{"compound": "tetragonal LaZrPd6", "space_group": "P4/mmm, no. 123", "method": "MACE-MPA-0 (machine-learned potential)", "E_form [eV atom⁻¹]": -0.82}
{"compound": "tetragonal K2CAs2", "space_group": "I4/mmm, no. 139", "method": "r²SCAN", "remark": "doubtful: it relaxed to a cell whose proportions differ from the given one's by over 8%", "volume [Å³ per atom]": 38.0}
{"compound": "trigonal TiSn2NbS8", "space_group": "P3m1, no. 156", "method": "r2SCAN+D3(BJ)", "lattice constant a [Å]": 3.532, "c [Å]": 23.48, "mass per unit volume [g/cm^3]": 4.154, "average distance from each atom to its closest neighbor [Å]": 2.505}
{"compound": "trigonal W2V2STe7", "space_group": "P3m1, no. 156", "system": "+2% biaxial strain in the (0001) plane, other dimensions held", "method": "rev-vdW-DF2", "electronic DOS in a window of about ±0.4 eV centered on the Fermi energy [states/eV per atom]": 0.365, "spin polarization ratio near the Fermi energy [%]": -11.39, "highest spin moment of any atom [μB]": 0.911, "strain energy per atom [meV per atom]": 8.553, "mean in-plane normal stress in the tension-positive convention [GPa]": 2.831}
{"compound": "monoclinic coronene", "space_group": "P21/c, no. 14", "method": "HSE06+D3", "shortest C–neighbor distance in the first coordination shell [Å]": 1.082, "largest C–ligand distance in the first coordination shell [Å]": 1.418}
{"compound": "orthorhombic magnesium orthotitanate", "space_group": "Imma, no. 74", "method": "HSE", "lattice constant a [Å]": 5.872, "lattice parameter b [Å]": 12.04, "c [Å]": 8.449, "mass per unit volume [g/cm^3]": 3.570, "average distance from each atom to its closest neighbor [Å]": 1.897, "shortest Ti–neighbor distance in the first coordination shell [Å]": 1.804, "experimental value": "Mg2TiO4 (Fd-3m): density 3.53 g/cm³ (298 K)"}
{"compound": "hexagonal KGeP", "space_group": "P63mc, no. 186", "method": "GGA-PBEsol", "E_form [eV atom⁻¹]": -0.31}
{"compound": "Y3TaO7", "space_group": "Cmcm", "system": "+6.75% shear strain between [001] and [100]", "method": "HSE", "average distance from each atom to its closest neighbor [Å]": 2.085, "shortest O–neighbor distance in the first coordination shell [Å]": 1.964, "largest O–ligand distance in the first coordination shell [Å]": 2.360}
{"compound": "rhombohedral yttrium orthoaluminate", "space_group": "R-3c, no. 167", "method": "DD-r2SCANH", "theoretical band gap [eV]": 7.79}
{"compound": "orthorhombic Sc3AsSeS", "space_group": "Imm2, no. 44", "system": "-1.5% biaxial strain in the (001) plane", "method": "HSE12s", "theoretical band gap [eV]": 0.00}
{"compound": "monoclinic MgMoS4", "space_group": "P2/c, no. 13", "method": "r²SCAN", "mean first-shell distance at the S site [Å]": 2.425}
{"compound": "S", "space_group": "P3121", "method": "PET-MAD-S 1.6 (machine-learned potential)", "volume [Å³ per atom]": 27.6, "experimental value": "S (Fddd): volume 25.32 Å³/atom (diffraction)"}
{"compound": "tetragonal CdZn3Te4", "space_group": "I-42m, no. 121", "method": "DD-RSH-CAM", "theoretical band gap [eV]": 2.24}
{"compound": "orthorhombic Ta3O8", "space_group": "Pmma, no. 51", "method": "GGA-PBEsol", "electronic DOS in a window of about ±0.4 eV centered on the Fermi energy [states/eV per atom]": 0.425}
{"compound": "cubic MgMnCuPt", "space_group": "F-43m, no. 216", "method": "r²SCAN", "remark": "not the ground state", "volume [Å³ per atom]": 14.7}
{"compound": "orthorhombic Fe8Rh3Pt2Ni3", "space_group": "Amm2, no. 38", "method": "r²SCAN", "remark": "doubtful: it relaxed to a cell whose proportions differ from the given one's by over 8%", "magnetization M [μB/atom]": 1.93}
{"compound": "TiMnIr6", "space_group": "P-6m2", "method": "GGA-PBEsol", "elastic tensor component C13 [GPa]": 151.2, "elastic tensor component C33 [GPa]": 577.9, "elastic tensor component C44 [GPa]": 154.6, "highest spin moment of any atom [μB]": 1.037, "Hill-averaged Poisson ratio": 0.242, "longitudinal sound speed in the polycrystalline material [km/s]": 5.353}
{"compound": "monoclinic K2NiPbO4", "space_group": "P2/m, no. 10", "system": "spins ferromagnetic", "method": "HISS", "magnetization M [μB/atom]": 0.25}
{"compound": "rhombohedral BaVF6", "space_group": "R-3, no. 148", "method": "optB88-vdW+SOC", "highest spin moment of any atom [μB]": 0.940, "maximum absolute m_orb over all atomic sites [μB]": 0.076}
{"compound": "orthorhombic CuGeP2", "space_group": "Ama2, no. 40", "method": "r²SCAN", "E_form [eV atom⁻¹]": -0.08}
{"compound": "Y2Pt6Al", "space_group": "C2/m", "system": "+0.75% biaxial strain in the (001) plane", "method": "r²SCAN", "electronic DOS in a window of about ±0.2 eV centered on the Fermi energy [states/eV per atom]": 0.413, "strain energy per atom [meV per atom]": 1.845, "mean in-plane normal stress in the tension-positive convention [GPa]": 2.110}
{"compound": "MoNi3", "space_group": "Pm-3n", "method": "GAM", "energy relative to the Pmmn phase [meV per atom]": 75.08}
{"compound": "monoclinic Sr2MgCd3", "space_group": "Cm, no. 8", "method": "GGA-PBEsol", "lowest q = 0 optical phonon frequency ν_opt (minus sign if imaginary) [cm^-1]": 63.07}
{"compound": "wurtzite-derived Mg2PN3", "method": "r²SCAN", "CBM effective mass [m_e]": 0.40}
{"compound": "orthorhombic Cd3MgS2Se2", "space_group": "Cmmm, no. 65", "system": "+1% uniaxial strain along [010], other dimensions held", "method": "WC", "theoretical band gap [eV]": 0.00}
{"compound": "rhombohedral MgCd6S7", "space_group": "R3m, no. 160", "method": "GGA-PBEsol", "CBM effective mass [m_e]": 0.14}
{"compound": "Pd8AuGe2", "space_group": "C2/m", "system": "+3% biaxial strain in the (001) plane, other dimensions held", "method": "r²SCAN", "electronic DOS in a window of about ±0.4 eV centered on the Fermi energy [states/eV per atom]": 0.448, "mean in-plane normal stress in the tension-positive convention [GPa]": 7.837}
{"compound": "monoclinic PbSn4HgSe6", "space_group": "P2/m, no. 10", "system": "+1% biaxial strain in the (010) plane", "method": "MACE-MPA-0 (machine-learned potential)", "volume [Å³ per atom]": 27.6}
{"compound": "rhombohedral Pb2Se3", "space_group": "R-3m, no. 166", "method": "r2SCAN+rVV10", "E_form [eV atom⁻¹]": -0.36}
{"compound": "tetragonal Ni8Ge", "space_group": "I4/mmm, no. 139", "method": "MS1", "theoretical band gap [eV]": 0.00}
{"compound": "tetragonal Sr2Cr3As2O2", "space_group": "I4/mmm, no. 139", "system": "spins alternating (100) planes", "method": "GGA-PBEsol", "mass per unit volume [g/cm^3]": 5.880, "average distance from each atom to its closest neighbor [Å]": 2.329}
{"compound": "rhombohedral NiGeO3", "space_group": "R32, no. 155", "system": "R32 order with 88% unlike pairs", "method": "r²SCAN", "remark": "not the ground state", "magnetization M [μB/atom]": 0.40}